Q: What does PBE give for SrCaFe2O6 [P4/mmm] (biaxially strained by +1.5% in the (100) plane)?
A: The c-axis length is 7.740 Å, the mass density is 4.918 g/cc, the average distance from each atom to its closest neighbor is 2.066 Å, the shortest Ca–neighbor distance in the first coordination shell is 2.659 Å, the d_max from Ca to its first coordination shell is 2.707 Å and the out-of-plane strain ε⊥ for the (100) orientation is -1.206 %.

Q: What does PBE give for CaSrTi2O6 [P4mm] (remark: doubtful)?
A: The c-axis length is 8.039 Å.

Q: What does PBEsol give for GaP [R-3m] (-1% biaxial strain in the (11-20) plane)?
A: The c-axis length is 18.88 Å, the mass density is 4.203 g/cc, the average distance from each atom to its closest neighbor is 2.273 Å, the shortest Ga–neighbor distance in the first coordination shell is 2.352 Å, the d_max from Ga to its first coordination shell is 2.427 Å and the out-of-plane strain ε⊥ for the (11-20) orientation is 0.527 %.
Measurements on unstrained GaP (F-43m) find a density of 4.1297 g/cm³ (single crystal, 300 K).

Task: estimate the PBE result for Ge3Si3N8 [P-6] (biaxially strained by +1.6% in the (11-20) plane).
Answer: c-axis length 3.074 Å, mass density 4.109 g/cc, average distance from each atom to its closest neighbor 1.791 Å, shortest Ge–neighbor distance in the first coordination shell 1.857 Å, d_max from Ge to its first coordination shell 1.891 Å and out-of-plane strain ε⊥ for the (11-20) orientation -1.251 %

Task: estimate the r2SCAN result for Cd6SSe2Te3 [P3m1] (remark: doubtful).
Answer: c-axis length 21.86 Å

Task: estimate the rVV10 result for SnGe4SeTe4 [R3m] (biaxially strained by +2.4% in the (0001) plane).
Answer: c-axis length 54.11 Å, mass density 5.533 g/cc, average distance from each atom to its closest neighbor 2.913 Å, shortest Se–neighbor distance in the first coordination shell 2.900 Å, d_max from Se to its first coordination shell 3.218 Å and out-of-plane strain ε⊥ for the (0001) orientation -2.562 %

Task: estimate the PBEsol result for Ce2BiO2 [I4/mmm] (biaxially strained by -3% in the (100) plane).
Answer: c-axis length 12.39 Å, mass density 8.921 g/cc, average distance from each atom to its closest neighbor 2.496 Å, shortest O–neighbor distance in the first coordination shell 2.271 Å, d_max from O to its first coordination shell 2.334 Å and out-of-plane strain ε⊥ for the (100) orientation 2.266 %
Experiment gives unstrained Ce2BiO2 (I4/mmm) a = 4.034, c = 13.736 Å (diffraction).

Q: What does PBE give for WMoN2 [P3m1] (biaxially strained by -2% in the (10-10) plane)?
A: The c-axis length is 6.232 Å, the mass density is 10.85 g/cc, the average distance from each atom to its closest neighbor is 1.972 Å, the shortest Mo–neighbor distance in the first coordination shell is 1.977 Å, the d_max from Mo to its first coordination shell is 2.052 Å and the out-of-plane strain ε⊥ for the (10-10) orientation is 3.148 %.

Task: estimate the PBEsol result for Co3Au3Sn2 [R-3m] (remark: doubtful).
Answer: c-axis length 27.19 Å

Q: What does PBEsol give for Mn3Co3Sn2 [P4mm] (uniaxial strain ∥ [100]: +1.5%) (remark: not the ground state)?
A: The c-axis length is 7.100 Å, the mass density is 9.117 g/cc, the average distance from each atom to its closest neighbor is 2.570 Å, the shortest Mn–neighbor distance in the first coordination shell is 2.533 Å, the d_max from Mn to its first coordination shell is 2.726 Å and the average Poisson strain is -0.544 %.

Q: What does PBEsol give for TiTaCo6 [P4/mmm] (uniaxial strain ∥ [100]: +2%)?
A: The c-axis length is 7.052 Å, the mass density is 10.69 g/cc, the average distance from each atom to its closest neighbor is 2.485 Å, the shortest Co–neighbor distance in the first coordination shell is 2.474 Å, the d_max from Co to its first coordination shell is 2.553 Å and the average Poisson strain is -0.668 %.

Task: estimate the PBEsol result for V2FeAu [P4/mmm] (16 GPa) (remark: doubtful).
Answer: c-axis length 5.329 Å, average distance from each atom to its closest neighbor 2.391 Å and d_max from Fe to its first coordination shell 2.664 Å